First-principles data

GaAlN2 in P-4m2, +1.6% biaxial strain in the (001) plane
functional: QSGW
remark: doubtful: the differences between the cells may be largely numerical noise or rounding
computed smallest valence-to-conduction band gap at the same k-point: 4.822 eV

MgAl2Se4 in I-42m
functional: DFT-LDA
lowest Γ-point phonon frequency excluding acoustic modes (imaginary reported as negative): 86.51 cm^-1
⟨ε∞⟩: 5.875
long-wavelength refractive index n∞ averaged over polarisation directions: 2.424
birefringence n∥ − n⊥ relative to the optic axis: -0.078

ZnPtAs in F-43m
functional: DFT (r2SCAN)
lowest Γ-point phonon frequency excluding acoustic modes (imaginary reported as negative): 123.6 cm^-1
electronic MFP λe (T = 300 K): 3.266 nm

chalcopyrite CuGaSe2 in I-42d
functional: DFT (r2SCAN)
mean atomic volume: 22 Å^3/atom
observed: volume = 21.76 Å³/atom (293 K, diffraction)

Ti3CuAl2 in Pm
functional: DFT (PBEsol)
bulk elastic modulus: 119 GPa

Y2VPt3 in R-3m
functional: DFT (r2SCAN)
formation energy per atom: -1.0 eV atom⁻¹

Zn2SnPbSb4 in I-4, at 6 GPa
functional: DFT (r2SCAN)
D(E) averaged from about 0.2 eV below to about 0.2 eV above EF: 0.039 states/eV per atom

AgNi2AlO4 in I-42m
functional: BEEF-vdW
largest single-site spin moment (m_max): 1.519 μ_B

AgCuHgGeSe4 in I-4, -0.5% biaxial strain in the (100) plane
functional: DFT-LDA
energy difference ΔE with respect to the unstrained lattice: 0.124 meV atom⁻¹
average in-plane stress (tensile positive): -0.183 GPa

Si4Se5SO2 in C2
functional: hybrid DFT (HSE06)
computed VBM–CBM gap: 3.5 eV

YPt3B2 in P6/mmm
functional: r2SCAN+SOC
D(E) averaged from about 0.2 eV below to about 0.2 eV above EF: 0.548 states/eV per atom

ZrSi2CGe2 in Imm2, +3% biaxial strain in the (100) plane
functional: DFT (r2SCAN)
longest center-to-vertex distance in the Ge coordination polyhedron: 2.539 Å
(100) out-of-plane strain: -1.270 %